Calculated properties

Task: estimate the PBE+U result for rhombohedral lithium cadmium manganese oxide Li₂CdMn₃O₈ [R3̄m].
Answer: total magnetic moment per atom 0.64 μB/atom

Q: What does PBEsol give for post-perovskite calcium iridate (ε_biax = +0.8% in the (001) plane)?
A: The atomic volume is 11.3 Å³ per atom.
As measured, unstrained CaIrO3 (Cmcm) has a volume of 11.34 Å³/atom (298 K, diffraction).

Task: estimate the PBEsol result for tetragonal Ru-Ni compound Ru₂Ni [P4/nmm].
Answer: density of electronic states g(E) within roughly 0.2 eV on either side of the Fermi level 1.257 states/eV per atom

Q: What does HSEsol give for rhombohedral gallia (Ga₂O₃) [R3̄]?
A: The theoretical band gap is 4.44 eV.
Experimentally, Ga2O3 (monoclinic, C2/m) has a band gap of 4.9 eV.

Task: estimate the PET-OMat-S (machine-learned potential) result for orthorhombic Ag-Pd-Sn compound Ag₂PdSn [Pmmn].
Answer: B_0 93 GPa

Task: estimate the LDA result for AlSnTe2 [P4/mmm].
Answer: density of electronic states g(E) within roughly 0.2 eV on either side of the Fermi level 0.428 states/eV per atom and average v_F 5.896 10⁵ m/s

Task: estimate the GW (G0W0 from PBE) result for gallium(III) nitride (GaN).
Answer: theoretical E_g^dir 3.111 eV
When GaN (P63mc) is measured, the band gap is 3.5 eV (hexagonal, 0 K).

Q: What does MACE-MPA-0 (machine-learned potential) give for tetragonal rubidium silver oxide RbAgO [P4/nmm]?
A: The softest optical mode frequency at q = 0 (negative if unstable) is -59.49 cm-1.

Q: What does PBEsol give for rhombohedral lead tin arsenide PbSnAs₂ [R3m]?
A: The mass density is 6.678 g/cc, the mean distance to the closest neighbouring atom is 2.728 angstrom, the length of lattice vector a is 4.783 angstrom and the ⟨d⟩ from the Sn site to its 4 NNs is 2.744 angstrom.

Task: estimate the PBE+U result for tetragonal Gd-Pd-Bi compound Gd₄Pd₃Bi₈ [P4̄m2].
Answer: ΔE_f -0.61 eV/atom

Q: What does r2SCAN give for a 2D sheet of germanium monosulfide (GeS) (remark: without LO-TO splitting)?
A: The ω_max(Γ) is 363 cm-1.

Task: estimate the HSE06 result for orthorhombic scandium lead tantalum oxide ScPb₂TaO₆ [Amm2] (ε_biax = +2.4% in the (010) plane).
Answer: theoretical band gap 3.95 eV

Q: What does TPSS give for rock-salt scandium mononitride [Fm3̄m]?
A: The ΔE_f is -2.03 eV/atom.
Experimentally, it has a formation enthalpy of -75 kcal/mol, or -1.63 eV/atom (298 K).

Q: What does r2SCAN give for chalcopyrite magnesium silicon nitride (ε_biax = -3.6% in the (001) plane)?
A: The theoretical band gap is 4.01 eV.
In the lab, unstrained MgSiN2 (wurtzite-type superstructure, orthorhombic, Pna21) shows a band gap of 5.6 eV (powder, X-ray absorption and emission spectroscopy).

Task: estimate the LDA result for hexagonal tungsten tin selenide WSnSe₄ [P6̄m2].
Answer: atomic volume 22.0 Å³ per atom

Q: What does r2SCAN+D3(BJ) give for β-K2SO4-type barium orthosilicate (under an applied pressure of 6 GPa)?
A: The electron band mass is 0.64 m₀.